DFT results

Within r2SCAN meta-GGA, a Rh substitutional on Sn (RhSn) in strontium stannate in Imma, no. 74 (25% Rh substitution) is found to have a lattice constant a of 5.684 Å, a lattice constant b of 7.977 Å, a lattice constant c of 5.732 Å, a mean distance from the doped site to its 6 nearest neighbours of 2.014 Å and a change in volume per atom of -2.023 %. Within DFT (PBEsol), PbCdSn2Se4 in C2/m is found to have a lattice constant a of 13.77 Å, a lattice constant b of 4.200 Å, a lattice constant c of 7.298 Å, a density of 6.978 g/cm³, a mean distance to the nearest neighbour of 2.896 Å and a β of the conventional cell of 100.1 °. Within r2SCAN meta-GGA, TaWSi in Pnma is found to have a lattice constant a of 6.760 Å, a lattice constant b of 3.396 Å and a lattice constant c of 8.046 Å. Within r2SCAN meta-GGA, a Mg substitutional on Ti (Mg(Ti)) in TiV3 in Fm-3m, no. 225 (1 out of 8) is found to have a lattice constant a of 6.099 Å, a mean distance from the doped site to its 8 nearest neighbours of 2.720 Å and a change in volume per atom of 0.506 %. Ti3Cu2Al in P4/mmm, no. 123 was studied in r2SCAN meta-GGA, where its lattice constant a equals 2.800 Å and its lattice constant c equals 11.25 Å. Within r2SCAN meta-GGA, Nb3Mn8Si in P3m1, no. 156 (remark: doubtful) is found to have a lattice constant a of 4.938 Å and a lattice constant c of 7.727 Å. Ag2FeGeSe4 in Pm, no. 6 was studied in r2SCAN meta-GGA, where its lattice constant a equals 6.812 Å, its lattice constant b equals 7.968 Å and its lattice constant c equals 7.295 Å. Within HSE06 hybrid DFT, Y substituting for La (site 1 of 4) in H-type La2Si2O7 in P-1 (1 in 8) is found to have a lattice constant a of 6.798 Å, a lattice constant b of 6.887 Å, a lattice constant c of 12.50 Å, a mean distance from the doped site to its 9 nearest neighbours of 2.616 Å and a change in volume per atom of -0.701 %. Within r2SCAN meta-GGA, CaMg5Ag2 in Immm, no. 71 is found to have a lattice constant a of 3.827 Å, a lattice constant b of 8.726 Å, a lattice constant c of 11.00 Å, a density of 3.411 g/cm³, a mean distance to the nearest neighbour of 2.878 Å and a shortest distance between two atoms of 2.816 Å. A P substitutional on C (P(C)) (site 4 of 4) in Ta5V2C7 in R-3m, no. 166 (14.3% P substitution) was studied in r2SCAN meta-GGA, where its lattice constant a equals 3.138 Å, its lattice constant c equals 55.31 Å, its mean distance from the doped site to its 6 nearest neighbours equals 2.579 Å and its change in volume per atom equals 6.650 %. A P substitutional on O (PO) in AcOH in R-3m, no. 166 (1 out of 8) was studied in r2SCAN meta-GGA, where its lattice constant a equals 4.286 Å, its lattice constant c equals 20.57 Å, its mean distance from the doped site to its 4 nearest neighbours equals 2.726 Å and its change in volume per atom equals 2.549 %. zirconium triselenide in P21/m, no. 11 was studied in r²SCAN+D3(BJ), where its lattice constant a equals 5.430 Å, its lattice constant b equals 3.759 Å and its lattice constant c equals 9.484 Å. Experiment gives ZrSe3 (P21/m) a = 5.411, b = 3.749, c = 9.44 Å (on the paper's own axes). Within HSE06 hybrid DFT, a Cs substitutional on Rb (CsRb) in RbK2TeH in P4/mmm, no. 123 (25% Cs substitution) is found to have a lattice constant a of 5.450 Å, a lattice constant c of 5.587 Å, a mean distance from the doped site to its 2 nearest neighbours of 2.876 Å and a change in volume per atom of 2.032 %. Within r2SCAN meta-GGA, a Hg substitutional on Al (HgAl) (5-fold site) in Ti2CoCu3Al2 in Pm, no. 6 (1 out of 8) is found to have a lattice constant a of 5.674 Å, a lattice constant b of 3.276 Å, a lattice constant c of 5.840 Å and a change in volume per atom of 1.446 %. Within HSE06+D3, ordered GaTe0.5Se0.5 in P63mc, no. 186 is found to have a lattice constant a of 3.922 Å, a lattice constant c of 16.77 Å, a density of 5.144 g/cm³, a mean distance to the nearest neighbour of 2.506 Å and a mean spacing of the layers of 8.384 Å. Ca3AgGa3Sn2 in P-62m, no. 189 was studied in r2SCAN meta-GGA, where its lattice constant a equals 7.308 Å, its lattice constant c equals 4.567 Å, its density equals 5.303 g/cm³, its mean distance to the nearest neighbour equals 2.909 Å and its shortest distance between two atoms equals 2.833 Å. A K substitutional on Cs (KCs) in CsMg2Zn2As3 in P-4m2, no. 115 (1 out of 4) was studied in r2SCAN meta-GGA, where its lattice constant a equals 4.296 Å, its lattice constant c equals 10.66 Å, its mean distance from the doped site to its 20 nearest neighbours equals 4.080 Å and its change in volume per atom equals -1.362 %. Within r2SCAN meta-GGA, V2SiO5 in I41/amd, no. 141 is found to have a lattice constant a of 5.363 Å and a lattice constant c of 12.42 Å. Hf substituting for La in La2Zn4GaAl3 in C222 (1 in 6) was studied in r2SCAN meta-GGA, where its lattice constant a equals 5.981 Å, its lattice constant b equals 6.018 Å, its lattice constant c equals 10.66 Å, its mean distance from the doped site to its 16 nearest neighbours equals 3.278 Å and its change in volume per atom equals -3.218 %. Within r2SCAN meta-GGA, a Zn substitutional on Ag (ZnAg) in TiAg2Al9 in P4/mmm, no. 123 (1 out of 8) is found to have a lattice constant a of 3.964 Å, a lattice constant c of 12.32 Å, a mean distance from the doped site to its 12 nearest neighbours of 2.821 Å and a change in volume per atom of -0.424 %. Within r²SCAN+rVV10, Mo substituting for Nb in PtNb2Te6 in C2/m (1 in 10) is found to have a lattice constant a of 13.73 Å, a lattice constant b of 3.572 Å, a lattice constant c of 11.24 Å, a mean distance from the doped site to its 7 nearest neighbours of 2.797 Å and a change in volume per atom of -0.490 %. Within r2SCAN meta-GGA, Ca2Mg3Zn in R-3m is found to have a lattice constant a of 6.064 Å and a lattice constant c of 14.63 Å. Within r2SCAN meta-GGA, gallium phosphide in R-3m, no. 166 is found to have a lattice constant a of 3.841 Å and a lattice constant c of 19.10 Å. Sn substituting for S in galena (PbS) in Fm-3m (1 in 16) was studied in r2SCAN meta-GGA, where its lattice constant a equals 5.993 Å, its mean distance from the doped site to its 6 nearest neighbours equals 3.085 Å and its change in volume per atom equals 0.917 %.